DFT results

[r²SCAN] CdGa4As4Se in R3m: atomic volume = 24 A^3/atom
[r2SCAN+U] trirutile LiFe2F6 in P4_2nm: atomic volume = 11 A^3/atom; vs experiment: volume 11.34 Å³/atom (diffraction)
[r²SCAN] CuBS2 in P2_1: atomic volume = 16 A^3/atom
[r²SCAN] RhAs in Pnma: atomic volume = 16 A^3/atom; vs experiment: volume 15.09 Å³/atom (diffraction)
[r2SCAN+rVV10] ZrSn3F10 in Cmcm: atomic volume = 14 A^3/atom
[r2SCAN+rVV10] BiGe5Te4 in I4/mmm: atomic volume = 26 A^3/atom
[r²SCAN] zinkosite (zinc(II) sulfate): atomic volume = 11 A^3/atom; vs experiment: volume 11.55 Å³/atom (diffraction)
[r2SCAN+U] ZnNiGaO4 in C2/c: atomic volume = 10 A^3/atom
[r²SCAN] Sc7BCl12 in R3: atomic volume = 22 A^3/atom; vs experiment: Sc7BCl12 (R-3): volume 21.75 Å³/atom (diffraction)
[r2SCAN+rVV10] (H3O)CdCl3 in Pnma: atomic volume = 16 A^3/atom
[r²SCAN] Ca4SeS3 in P4/mmm: atomic volume = 24 A^3/atom
[r2SCAN+rVV10] SrSb2O4 in C2/m: atomic volume = 18 A^3/atom
[r²SCAN] HfTi2N4 in Cmcm: atomic volume = 10 A^3/atom
[r²SCAN] Al4SiO8 in C2/m: atomic volume = 10 A^3/atom
[r²SCAN] Sc4Hf3O12 in P-1: atomic volume = 12 A^3/atom
[r²SCAN] BaCa(O2)2 in P-1: atomic volume = 15 A^3/atom
[r²SCAN] Ag5(BF4)2F4 in P-1: atomic volume = 13 A^3/atom
[r²SCAN] Na3AlAs2 in Ibam: atomic volume = 24 A^3/atom
[r2SCAN+U+rVV10] cesium trichlorotitanate(III) (CsTiCl3) in C2/m: atomic volume = 28 A^3/atom
[r²SCAN] anti-CdI2-type dititanium monoxide: atomic volume = 12 A^3/atom
[r²SCAN] Th(SO4)(OH)2 in Pnma: atomic volume = 13 A^3/atom; vs experiment: volume 12.45 Å³/atom (100 K, diffraction)
[r2SCAN+rVV10] BaAgAuGeSe4 in C2: atomic volume = 27 A^3/atom
[r2SCAN+rVV10] uranyl metaborate (UB2O6) in C2/c: atomic volume = 12 A^3/atom; vs experiment: volume 12.85 Å³/atom (diffraction)
[r²SCAN] molybdic anhydride (MoO3) in R3c: atomic volume = 13 A^3/atom; vs experiment: MoO3 (Pnma): volume 12.69 Å³/atom (diffraction)
[r²SCAN] layered perovskite K2MgF4: atomic volume = 15 A^3/atom
[r²SCAN] Mg2ZnO3 in Cmc2_1: atomic volume = 12 A^3/atom
[r2SCAN+rVV10] Sr2CuO2Br2 in I4/mmm: atomic volume = 19 A^3/atom; vs experiment: volume 19.50 Å³/atom (diffraction)
[r²SCAN] KNa2GaO3 in Pnma: atomic volume = 14 A^3/atom
[r2SCAN+U+rVV10] Rb3Mn2Cl7 in I4/mmm: atomic volume = 27 A^3/atom; vs experiment: volume 27.78 Å³/atom (diffraction)
[r2SCAN+rVV10] Sn2Sb2Se5 in P-3m1: atomic volume = 27 A^3/atom
[r2SCAN+rVV10] disodium diselenide (Na2Se2) in P6_3/mmc: atomic volume = 25 A^3/atom
[r²SCAN] famatinite Cu3SbS4 in I-42m: atomic volume = 19 A^3/atom; vs experiment: volume 19.55 Å³/atom (diffraction)